When monoclinic CoCuAl (Pm) (at 7.5 GPa) is calculated with PBE, the electronic density of states near the Fermi level (within about 0.4 eV) is 0.798 states/eV per atom, the DOS spin polarization near EF is -35.25 % and the maximum local spin moment is 0.894 μ_B. We ran PET-OMat-S (machine-learned potential) on PtNiGeSi (P21) and found that its formation energy from the elements is -0.32 eV/atom. When hexagonal AlB2As3 (P-6m2) (at 2 GPa) is calculated with r2SCAN, the electronic density of states near the Fermi level (within about 0.4 eV) is 0.246 states/eV per atom. We ran revPBE+D3(BJ) on hexagonal bismuth tellurochloride (BiTeCl) (P63mc) (-1% (0001) biaxial strain) and found that its softest optical mode frequency at q = 0 (negative if unstable) is 24.81 cm-1. When Pd2IrNiGe2 (P-6m2) is calculated with PBEsol, the electronic density of states near the Fermi level (within about 0.2 eV) is 0.489 states/eV per atom. When CsNa4 (Immm) is calculated with r2SCAN (remark: without LO-TO splitting), the highest Γ-point phonon frequency is 112 cm-1. Experimentally, AlAs (F-43m) has a smallest direct gap of 3.13 eV (Γ point). When cubic aluminum arsenide is calculated with GW (G0W0 from PBEsol), the theoretical lowest direct bandgap is 2.929 eV. In the lab, Ba2TiZrO6 (alloy, Pm-3m) at ambient pressure shows a band gap of 3.3 eV (diffuse reflectance). When tetragonal Ba2TiZrO6 (P4/mmm) (at 3 GPa) is calculated with HSE03, the theoretical band gap Eg is 2.98 eV.